When cubic SrTiO₃ (-4.5% biaxial strain in the (001) plane, other dimensions held) is calculated with DFT-HSE06, the calculated smallest direct gap is 3.700 eV. Experimentally, unstrained SrTiO3 (perovskite, Pm-3m) has a smallest direct gap of 3.75 eV (ellipsometry).
We ran HSE06@PBE on alpha-MoTe₂ (-1.5% biaxial strain in the (0001) plane) and found that its calculated smallest direct gap is 1.562 eV. Measurements on unstrained MoTe2 (P63/mmc) find a smallest direct gap of 1.06 eV (spectroscopic ellipsometry).
When zincblende InP (+1.2% biaxial strain in the (110) plane) is calculated with DFT-HSE06, the calculated smallest direct gap is 0.903 eV. Experimentally, unstrained InP (zincblende, F-43m) has a band gap of 1.34 eV (300 K).
We ran DFT-r2SCAN on rocksalt LiF and found that its calculated smallest direct gap is 10.63 eV. As measured, it has a band gap of 14.2 eV (single crystal, direct).
We ran HSE06@PBE on Li4Cl3Br [Cmmm] (-3% uniaxial strain along [100]) and found that its calculated smallest direct gap is 6.737 eV.
When SnSi₃ [P-4m2] is calculated with DFT-PBEsol (remark: doubtful: the gap is so narrow that the bands may be crossed or inverted), the calculated smallest direct gap is 0.403 eV.
We ran HSE06@PBE on Mg₂CdZn₃O₆ [P3m1] and found that its calculated smallest direct gap is 1.921 eV.
When CsRbGe2Cl6 [Pm] (+1.6% uniaxial strain along [100], other dimensions held) is calculated with revPBE+D3(BJ), the calculated smallest direct gap is 3.817 eV.
We ran GW (G₀W₀@PBE) on 1T-SnSe₂ (+3% uniaxial strain along [1-100]) and found that its calculated smallest direct gap is 0.935 eV. Experimentally, unstrained SnSe2 (CdI2 type, P-3m1) has a smallest direct gap of 1.97 eV (single crystal, 77 K, allowed direct transitions, optical absorption edge).
When α-Si3N4 [P31c] (+0.5% biaxial strain in the (0001) plane) is calculated with HSE06@PBE, the calculated smallest direct gap is 6.092 eV. As measured, unstrained Si3N4 (P31c) has an optical gap of 5.6 eV (powder, diffuse reflectance edge).
When Ba2ZrTiO6 [P4/mmm] (started as P4/mmm) is calculated with DFT-r2SCAN, the calculated smallest direct gap is 2.709 eV.
When alpha-LiH2N [I-4] (+2.25% shear strain between [001] and [110]) is calculated with PBE+D3(BJ), the calculated smallest direct gap is 3.591 eV.
When InGaO₃ [Cm] is calculated with DFT-PBE, the calculated smallest direct gap is 1.289 eV. Measurements on InGaO3 (β-Ga2O3 type, C2/m) find a band gap of 3.3 eV (approximate).
When Sr₃AlN₃ [P6₃/m] is calculated with DFT-PBE, the calculated smallest direct gap is 0.590 eV.
When PbZn5S6 [P3m1] (on the lattice of CdZn5S6) is calculated with LDA (VWN), the calculated smallest direct gap is 1.439 eV.
We ran HSE06@PBE on MgZnO₂ [P3m1] (+1.2% biaxial strain in the (0001) plane) and found that its calculated smallest direct gap is 3.445 eV. When MgZnO2 (alloy, P63mc) is measured, the band gap is 4.5 eV (film).
When GeBr4 [P21/c] (at 1 GPa) is calculated with HSE06@PBE, the calculated smallest direct gap is 4.131 eV.
We ran DFT-PBE on Pb₆SnSe₇ [I4/mmm] (-1% uniaxial strain along [001]) and found that its calculated smallest direct gap is 0.159 eV.
We ran DFT-PBEsol on Ta₂O₅ [Pmmn] (at 3 GPa) and found that its calculated smallest direct gap is 2.694 eV. In experiments on Ta2O5 (Amm2) at ambient pressure, the band gap is 4.0 eV (powder, diffuse reflectance).
We ran PBE+D4 on Cd₆S₃Se₂Te [Cm] and found that its calculated smallest direct gap is 0.513 eV.
When In₂AlP₃ [P3m1] (+1.6% uniaxial strain along [0001], other dimensions held) is calculated with DFT-HSE06, the calculated smallest direct gap is 1.745 eV.
When BiAlO₃ [P6₃/mmc] (on the lattice of LuAlO3) is calculated with PBE+D3(BJ), the calculated smallest direct gap is 1.595 eV.
We ran DFT (LDA) on ilmenite-type MnGeO₃ [R-3] (-3.6% uniaxial strain along [0001], other dimensions held) and found that its calculated smallest direct gap is 1.128 eV.
When scheelite LuNbO4 [I41/a] (at 5 GPa) is calculated with HSE06@PBE, the calculated smallest direct gap is 6.010 eV.